DFT results

[r2SCAN] BiCl5Cs2 in No. 12: crystal density = 3.81 g/cc, energy above the lowest-energy combination of other phases = 10 meV atom⁻¹, cohesive energy Ec = 3.06 eV atom⁻¹
[r2SCAN] GdLiPb2S4 in No. 139: maximum local magnetic moment = 6.98 μB, magnetization = 0.00 T, FM stabilisation energy against the most favourable competing order = -3 meV per magnetic atom
[r²SCAN+rVV10] In5Li5Pd6 in No. 12: energy above the lowest-energy combination of other phases = 35 meV atom⁻¹, D(EF) = 0.33 per eV per atom
[r2SCAN] Br3CsRb2 in No. 164: computed band gap = 4.9 eV
[PBE] Li2PbO3 in C2/c: cell volume per atom = 11 Å³ per atom
[PBE] ZrPtGa in P-62c: computed band gap = 0.0 eV
[r2SCAN] RaSrLuTaO6 in R3: crystal density = 8.72 g/cc, energy above the lowest-energy combination of other phases = 27 meV atom⁻¹, cohesive energy Ec = 6.68 eV atom⁻¹
[r²SCAN+U] Al2Li5Mo3O10 in No. 36: computed band gap = 1.9 eV
[an independent-particle absorption spectrum with spin-orbit coupling (PBE, with HSE06's shift)] AgC2N2Rb2 in No. 2, gap: HSE06, wavelength: 589, thickness: 500: α_SOC(589 nm) = 0.00 per μm
[r2SCAN] InPt6Sm in No. 123: cell volume per atom = 17 Å³ per atom
[r²SCAN+U] Fe3La4O12Ru in No. 2: computed Eg^dir = 0.68 eV
[r2SCAN] CrF3Rb in No. 152: maximum local magnetic moment = 3.10 μB, magnetization = 0.62 T, FM stabilisation energy against the most favourable competing order = 31 meV per magnetic atom
[r2SCAN] CuK2O3 in No. 63: ΔEf = -1.0 eV atom⁻¹
[r²SCAN+U] GeLi2O5V in No. 129: ΔEf = -2.3 eV atom⁻¹
[r2SCAN] Hf5Mg2O12 in No. 2: modulus of rigidity = 80 GPa, tensile modulus = 210 GPa
[PBEsol] CdZr3 in No. 139: net magnetization = 0.0 Bohr magnetons per atom
[PBE] Ba2MnO6Sb in No. 225: ΔEf = -2.1 eV atom⁻¹
[r2SCAN] As2Co2La in No. 139, spin-unpolarized: cell volume per atom = 17 Å³ per atom [measured: As2Co2La (I4/mmm): volume 17.21 Å³/atom (298 K, diffraction)]
[r²SCAN+U] Cr4Li3O8 in No. 166: cell volume per atom = 9 Å³ per atom
[PBE] Ho2Nb2Ru7Ge6 in Fmmm, no spin: ΔEf = -0.5 eV atom⁻¹
[r²SCAN+U] KFe3O6·2H2O in No. 1: crystal density = 3.45 g/cc, energy above the lowest-energy combination of other phases = 79 meV atom⁻¹
[r²SCAN+rVV10] AsZr in No. 194: cell volume per atom = 21 Å³ per atom
[PBEsol] FeIn2Zr6 in No. 189: computed band gap = 0.0 eV
[r2SCAN] Ca3Fe2O6 in No. 139: net magnetization = 0.0 Bohr magnetons per atom